DFT results

formula & symmetry & expt. & method & result \\
\hline
tetragonal K$_2$MnPdF$_6$ & P4/m & - & r2SCAN+U & ρ 3.94 g/cm^3; E$_{compound}$ − E$_{competing}$ phases 51 meV per atom \\
rhombohedral La$_3$YN$_4$ & R$\bar{3}$m & - & r²SCAN & V/N 17.6 Å³/atom \\
monoclinic CsTi$_2$Cl$_7$ & P2/c & - & r²SCAN & total magnetic moment per atom 0.00 Bohr magnetons per atom \\
KGdTe2 & R-3m & - & r2SCAN+rVV10 & theoretical E$_g$ 1.61 eV \\
cubic Ba$_4$Fe$_3$ZrO$_{12}$ & Im$\bar{3}$ & - & r2SCAN+U & ρ 6.34 g/cm^3 \\
monoclinic BiHgO$_2$I & C2/c & - & r2SCAN+D4 & total magnetic moment per atom 0.00 Bohr magnetons per atom \\
orthorhombic Cs$_2$AgAlC$_6$ & Amm2 & - & r²SCAN & ρ 3.45 g/cm^3; energy of cohesion 5.07 eV atom⁻¹ \\
BiGaO3 & P4mm & - & HSE & theoretical direct band gap 3.79 eV \\
orthorhombic RbCu$_2$Br$_3$ & Cmcm & - & r2SCAN+rVV10 & V/N 27.1 Å³/atom \\
triclinic Be$_2$(BO$_3$)(OH)·H$_2$O & P1 & Be2(BO3)(OH)(H2O) (berborite, 1T, P3): density = 2.05 g/cm³ (calculated from X-ray cell) & r2SCAN+rVV10 & ρ 2.09 g/cm^3; E$_{compound}$ − E$_{competing}$ phases -1 meV per atom; energy of cohesion 5.37 eV atom⁻¹ \\
monoclinic Rb$_3$SbSe$_2$F$_4$ & C2 & - & r2SCAN+rVV10 & ΔH$_f$ -2.15 eV atom⁻¹ \\
orthorhombic Na$_2$Se & Pnma & - & HSE & theoretical direct band gap 2.62 eV \\
Ag2NiF4 & I4/mmm & - & r2SCAN+rVV10 & largest atomic magnetic moment 1.66 Bohr magnetons; magnetic polarization J 0.00 T; E(lowest non-FM order) − E(FM) -91 meV per magnetic atom \\
CsFeO2 & Ima2 & CsFeO2 (Pbca): ordered moment = 3.9 μB (for Fe, neutron powder diffraction) & r2SCAN+U+rVV10 & largest atomic magnetic moment 3.66 Bohr magnetons; magnetic polarization J 0.00 T; E(lowest non-FM order) − E(FM) -354 meV per magnetic atom \\
rhombohedral Tl$_2$SrCr$_2$O$_8$ & R$\bar{3}$m & - & r²SCAN & ρ 5.89 g/cm^3; E$_{compound}$ − E$_{competing}$ phases 2 meV per atom; energy of cohesion 4.75 eV atom⁻¹ \\
monoclinic CoFe$_4$GaO$_8$ & P2$_1$ & - & r2SCAN+U & V/N 10.6 Å³/atom \\
monoclinic CaSiO$_2$(OH)$_2$ & Cc & - & r2SCAN+rVV10 & theoretical E$_g$ 6.11 eV \\
Rb2NaBiF6 & Fm-3m & - & r²SCAN & ρ 4.73 g/cm^3; energy of cohesion 3.85 eV atom⁻¹ \\
monoclinic LaPt$_2$Sn$_2$ & P2$_1$/m & - & r²SCAN & ΔH$_f$ -0.84 eV atom⁻¹ \\
orthorhombic CrTiN$_2$ & Imm2 & - & GGA-PBE & modulus of elasticity in shear 220 GPa; Young's modulus (Y) 532 GPa \\
monoclinic PtTeCl & P2$_1$/c & - & r2SCAN+D4 & ΔH$_f$ -0.50 eV atom⁻¹ \\
cubic Cs$_3$SbO$_3$ & P2$_1$3 & - & HSEsol & theoretical direct band gap 4.20 eV; theoretical fundamental gap including spin–orbit effects 4.15 eV; ρ 5.03 g/cm^3; E$_{compound}$ − E$_{competing}$ phases -94 meV per atom \\
Ca(OH)$_2$-II & - & Ca(OH)2 (P-3m1): density = 2.23 g/cm³ (298 K), cohesive energy = 2097.9 kJ/mol (298 K, standard enthalpy of atomisation) & r2SCAN+rVV10 & ρ 2.65 g/cm^3; E$_{compound}$ − E$_{competing}$ phases 12 meV per atom; energy of cohesion 4.56 eV atom⁻¹ \\
monoclinic CaUF$_6$ & P2$_1$/m & - & r²SCAN & ρ 6.33 g/cm^3; energy of cohesion 5.75 eV atom⁻¹ \\
tetragonal MgZrN$_2$ & I4$_1$/amd & - & diffusion Monte Carlo on cohesion (with LDA's fixed nodes) & cohesive energy E$_{coh}$ from diffusion quantum Monte Carlo 5.88 eV atom⁻¹ \\
orthorhombic Sc$_3$Os$_2$Si$_3$ & Cmcm & - & r²SCAN & total magnetic moment per atom 0.00 Bohr magnetons per atom \\
tetragonal CoCrAsO$_6$ & P4$_2$nm & - & GGA-PBE & total magnetic moment per atom 0.22 Bohr magnetons per atom \\
triclinic MoRe$_2$Se$_4$ & P$\bar{1}$ & - & r²SCAN & ρ 8.59 g/cm^3; energy of cohesion 4.98 eV atom⁻¹ \\
MnTiF6 & Fm-3m & MnTiF6 (VF3 type, R-3c): density = 3.09 g/cm³ (powder, X-ray density) & r²SCAN & ρ 2.90 g/cm^3; energy of cohesion 5.06 eV atom⁻¹ \\
orthorhombic RhZnPb & Pnma & - & r²SCAN & total magnetic moment per atom 0.00 Bohr magnetons per atom \\
triclinic GdV$_3$Te$_6$ & P$\bar{1}$ & - & r2SCAN+rVV10 & total magnetic moment per atom 1.31 Bohr magnetons per atom \\
cubic CsSnAs & P$\bar{4}$3m & - & r2SCAN+rVV10 & theoretical direct band gap 1.04 eV \\